Computed values

MoTaSe in No. 129 by optB86b-vdW => volume 18.3 Å³/atom
Hf3Ti4TlPbB12 in P3m1 by r2SCAN => volume 11.2 Å³/atom
AlBeZnSi2N5 in No. 1 by r2SCAN => volume 9.5 Å³/atom
SnMoB in No. 63 by r2SCAN => volume 15.3 Å³/atom
half-Heusler MgPtSb in F-43m by r2SCAN+rVV10 => volume 20.6 Å³/atom
Ti6Fe6Zn11O32 in No. 146 by r2SCAN+U => volume 10.9 Å³/atom
Ga3SiCN3 in No. 6 by r2SCAN => volume 11.0 Å³/atom
ZrSrN2 in No. 166 by r2SCANh => volume 14.5 Å³/atom
Sc2Ti2O5Se2 in I4/mmm by r2SCAN => volume 15.5 Å³/atom
NiInO3 in Pnma by r2SCAN => volume 10.1 Å³/atom
Rb2Zn2ThSeS4 in C2/c by r2SCAN => volume 28.1 Å³/atom
GdK3Br6 in No. 14 by r2SCAN => volume 36.4 Å³/atom
MgThSbN in No. 129 by r2SCAN => volume 22.5 Å³/atom
TlHf2B3 in No. 187 by r2SCAN => volume 13.3 Å³/atom
AlBeMgAgTe4 in No. 82 by r2SCAN+rVV10 => volume 28.8 Å³/atom
RhSi in No. 194 by r2SCAN => volume 14.6 Å³/atom; vs lab value: RhSi (P21/c): volume = 13.04 Å³/atom (diffraction)
NbInO3 in No. 148 by r2SCAN => volume 17.7 Å³/atom
HfCu6O8 in No. 225 by r2SCAN+U => volume 12.9 Å³/atom
BiTcO5 in P-1 by rev-vdW-DF2 => volume 16.3 Å³/atom
AuTa36Si17C18 in No. 187 by r2SCAN => volume 13.8 Å³/atom
Zr2NiCuInSn in R3m by LDA => volume 18.5 Å³/atom
Mg13Sr6Sb13 in No. 147 by r2SCAN => volume 30.8 Å³/atom
Heusler TiFe2Ge by r2SCAN => volume 11.8 Å³/atom
Ni5TaTe2 in No. 139 by r2SCAN => volume 16.9 Å³/atom